* ZrNiZn2 [Pmmn]: r2SCAN meta-GGA mean atomic volume 15.2 Å³/atom
* GeBSe4 [I4_1/a]: r2SCAN+rVV10 mean atomic volume 22.6 Å³/atom
* TaCoB [Pnma]: r2SCAN meta-GGA mean atomic volume 10.8 Å³/atom
* TaAu3Po4 [P-43m]: r2SCAN+rVV10 mean atomic volume 31.4 Å³/atom
* Sr6MgZn2 [Immm]: r2SCAN meta-GGA mean atomic volume 40.5 Å³/atom
* K2NaPaO4 [P2/m]: r2SCAN meta-GGA mean atomic volume 16.4 Å³/atom
* UCuGe [P-6m2]: r2SCAN meta-GGA mean atomic volume 19.9 Å³/atom
* YFe3Ge2 [P6_3/mmc]: r2SCAN meta-GGA mean atomic volume 15.9 Å³/atom
* Ag5AsSe4Cl2 [Amm2]: r2SCAN+rVV10 mean atomic volume 23.5 Å³/atom
* La8Ru3Ir [Cm]: r2SCAN meta-GGA mean atomic volume 35.6 Å³/atom
* Sr2Mg16Al [R3m]: r2SCAN meta-GGA mean atomic volume 25.3 Å³/atom
* K7BaLu2B15O30 [R32]: r2SCAN meta-GGA mean atomic volume 13.8 Å³/atom [expt.: volume = 13.82 Å³/atom (296 K, diffraction)]
* AgAu5Sn6 [C2/m]: r2SCAN meta-GGA mean atomic volume 22.6 Å³/atom
* Y3Rh8Zn [R3m]: r2SCAN meta-GGA mean atomic volume 17.0 Å³/atom
* CaPbMnBr6 [P-31c]: r2SCAN+U+rVV10 mean atomic volume 31.5 Å³/atom
* AgZn2InTe4 [I-42m]: r2SCAN+rVV10 mean atomic volume 30.7 Å³/atom
* SrLaIr4Ge4 [P4/mmm]: r2SCAN meta-GGA mean atomic volume 18.8 Å³/atom
* Nd3Tb(PO4)4 [Cm]: r2SCAN meta-GGA mean atomic volume 12.9 Å³/atom
* RbCrCl3 [P-1]: r2SCAN+U+rVV10 mean atomic volume 25.9 Å³/atom
* Lu4Ir7Ge6 [Im-3m]: r2SCAN meta-GGA mean atomic volume 16.6 Å³/atom
* CuTcO4Br [C2/m]: r2SCAN+U mean atomic volume 17.2 Å³/atom
* Na3Y2UTe6 [C2/m]: r2SCAN+rVV10 mean atomic volume 31.8 Å³/atom
* Ca5Ag2N2 [C2/m]: r2SCAN+rVV10 mean atomic volume 24.9 Å³/atom
* BaZn2GaGe [I4mm]: r2SCAN meta-GGA mean atomic volume 21.7 Å³/atom